formula & symmetry & case & functional & remark & result & experiment \\
\hline
Pb3Se2Te & Immm & (001) surface, 13.2 Å film & GGA-PBEsol & - & electron affinity (EA) 3.9 eV & - \\
AlB2-type TiB2 & P6/mmm & neutral H interstitial, 24-atom cell, Ti-rich & RPBE & doubtful: it includes the strain energy of another functional's geometry & E$_{f}$ 1.7 eV & - \\
Li$_{4}$Fe$_{4}$P$_{2}$SbAs & I4mm, #107 & - & GGA-PBEsol & - & DOS spin polarization near E$_{F}$ -21.96 %; largest local magnetic moment (spin contribution) 0.258 Bohr magnetons; E$_{mix}$ (ref. Li$_{2}$Fe$_{2}$PAs and Li$_{2}$Fe$_{2}$PSb, both P4mm) 6.271 meV atom⁻¹ & - \\
GaBP2 & Pmc21 & - & GGA-PBEsol & - & bulk modulus K 117 GPa & - \\
PtPdZn$_{2}$(001) surface & Cmcm, #63 & 8.1 Å thick film & GGA-PBEsol & doubtful & electronic DOS in a window of about ±0.2 eV centered on the Fermi energy 0.399 states/eV per atom & - \\
LiMnAs & P4/nmm & (100) surface, 9.6 Å film & GGA-PBEsol & not the ground state & E$_{vac}$ − E$_{F}$ 3.4 eV & - \\
zinc-blende CdSe(110) surface & - & 13.1 Å thick film & HSE & - & electron affinity (EA) 4.3 eV & CdSe (hexagonal, P63mc): electron affinity = 4.95 eV \\
CdZnSSe & Pmm2 & Cu substituting for Zn, under +0.75% of biaxial strain in the (100) plane ({100} on the underlying tetragonal axes), 1 in 8 & r²SCAN & - & calculated largest energy gap near the Fermi level 1.300 eV; calculated ε(lowest unoccupied) − ε(highest occupied) 0.000 eV & Cd0.5Zn0.5S0.5Se0.5 (wurtzite, P63mc): band gap = 2.45 eV (film, 300 K, optical transmission) \\
Li$_{2}$NbBiO$_{6}$(11$\bar{2}$0) surface & R$\bar{3}$, #148 & 10.5 Å thick film & HSE06@PBE & - & electron affinity (EA) 6.2 eV & - \\
TaNbWCo$_{9}$ & R3m, #160 & - & r²SCAN & doubtful: it includes the strain energy of another functional's geometry & formation enthalpy 0.0 eV per atom & - \\
Mg$_{2}$CdZnTe$_{4}$ & P3m1, #156 & V$_{\mathrm{Zn}}^{0}$ center, 32-site supercell & GGA-PBEsol & - & average outward displacement of the defect's nearest neighbors -0.096 Å; maximum host-atom displacement 0.440 Å & - \\
In$_{2}$GaAlSb$_{4}$ & R3m, #160 & V$_{\mathrm{Sb}}^{0}$ center (next to 1 Ga and 3 In), 32-atom cell, chemical potentials of the pure elements & GGA-PBE & doubtful & E$_{f}$ 2.0 eV & - \\